| compound | space group | system | lab value | theory | calculated band gap [eV] |
|---|---|---|---|---|---|
| HfNbInC | P-3m1 | - | - | WC | 0.0 |
| GaN | R3m, no. 160 | - | GaN (P63mc): band gap = 3.36 eV (bulk) | mTASK | 2.7 |
| As$_2$BaO$_{11}$Ta$_2$ | R-3m, no. 166 | -1.2% biaxial strain parallel to (11-20) | - | HSE06 | 4.4 |
| Zn2YSi2 | P4/mmm | - | - | r2SCAN-L | 0.0 |
| LiN$_3$ | C2/m, no. 12 | - | - | vdW-DF-cx | 3.7 |
| CdI2-type HfTe$_2$ | - | under an applied pressure of 0.5 GPa | - | rev-vdW-DF2 | 0.0 |
| Ca$_4$SSe$_3$ | P4/mmm, no. 123 | lattice fixed to that of Sr$_4$SSe$_3$ | - | PBEsol | 2.2 |
| anatase TiO2 | I41/amd | -1.6% biaxial strain in the (001) plane | unstrained TiO2 (anatase, I41/amd): band gap = 3.2 eV | HSE06 | 3.8 |
| Al$_4$InSb$_5$ | I-4, no. 82 | - | - | PBEsol+D3 | 1.1 |
| AlO$_4$Sb | Cmcm, no. 63 | - | - | SCAN0 | 4.3 |
| Ni3RhAl6 | Amm2 | - | - | r2SCAN | 0.0 |
| MgAl2TiO6 | R-3 | - | - | r2SCAN | 3.8 |